Computed values

1. trigonal Mo₃TiS₂Te₆ (P3m1, #156), Se_Te (site 1 of 6), site fraction 1/24: DFT (LDA) (remark: doubtful: it includes the strain energy of another functional's geometry) substitution energy -0.89 eV
2. monoclinic Sr₂ZnNBi (P2₁/m, #11): r²SCAN+D3(BJ)-ATM calculated band gap 0.50 eV
3. GaTi₂C MAX phase, Ru_Ti, site fraction 1/16: DFT-r2SCAN density of states within about 0.4 eV of the Fermi level 0.420 states/eV per atom
4. Sc3NiAl5 (P-62m), (10-10) surface, 17.3 Å film: DFT-PBEsol density of states within about 0.2 eV of the Fermi level 0.591 states/eV per atom
5. ScHf3N2 (P-3m1), neutral Sc-on-Hf antisite, 36-atom cell: DFT-HSE06 density of states within about 0.4 eV of the Fermi level 0.516 states/eV per atom
6. monoclinic ordered Sb₂Se₀.₅Te₂.₅ (P2/m, #10): r²SCAN+D3(BJ) formation energy -0.16 eV per atom
7. monoclinic TaInOBr₄ (C2, #5): rVV10 mean electron effective mass 0.69 electron masses
8. L10 PtCo: DFT-PBEsol lattice constant a 2.655 Å, lattice constant c 3.674 Å [experiment: a = 2.691, c = 3.684 Å (diffraction)]
9. monoclinic TiCl₂ (C2/m, #12): HSEsol calculated band gap 0.84 eV
10. monoclinic In₂AgCu₅Au (Cm, #8): DFT-r2SCAN mean distance from Ag to its 12 nearest neighbours 2.757 Å, mean distance from Cu to its 12 nearest neighbours 2.760 Å
11. fluorite-type Al₂Pt (Fm3̄m, #225), Ag_Al, site fraction 1/16: DFT-HSE06 density of states within about 0.4 eV of the Fermi level 0.337 states/eV per atom
12. orthorhombic WYN₃ (Ama2, #40), (100) facet, 3.7 Å thick film: DFT-r2SCAN surface energy 1.29 J/m²